Calculated properties

Compound  Space group  Case  Theory  Volume [Å³ per atom]  lab value
zinc sulfide  P63mc  -0.8% biaxial strain parallel to (0001)  DFT-PBEsol  19  unstrained ZnS (10-layer polytype, P63mc): volume 19.76 Å³/atom (diffraction)
Ti3V2Ge3  P63/mcm  uniaxial [0001] strain of +0.8%  DFT (r2SCAN)  15  -
ordered Pd2Ge0.5Si0.5  C2/m  -2.4% biaxial strain parallel to (001)  DFT-PBEsol  15  -
TiSnO4  Cmmm  -  DFT (r2SCAN)  11  -
Fe2CoIn  P4/mmm  -  PET-OMat-S (machine-learned potential)  14  -
Ru2AsS  Pmm2  -  DFT (LDA)  15  -
NbSi3C2Ge2  Amm2  -  DFT-PBE  16  -
Hg6SSe4Te  P3m1  -  Stillinger-Weber (force field)  28  -
η-AuSn4  Ccce  -0.5% biaxial strain parallel to (001)  MACE-MPA-0 (machine-learned potential)  26  unstrained AuSn4 (Aea2): volume 24.84 Å³/atom (diffraction)
MnCoPt2  Pmmm  -  DFT-PBEsol  13  -
CdZn3S2Te2  Cmm2  uniaxial [001] strain of +1.5%  DFT (r2SCAN)  25  -
WGeO4  F-43m  under 1.5 GPa pressure  DFT-PBEsol  30  -